## strontium tin oxide in No. 74, -1% biaxial strain in the (100) plane
r2SCAN results
volume per atom: 13 Å³/atom
experiment: unstrained SrSnO3 (Pnma): volume 13.13 Å³/atom (diffraction)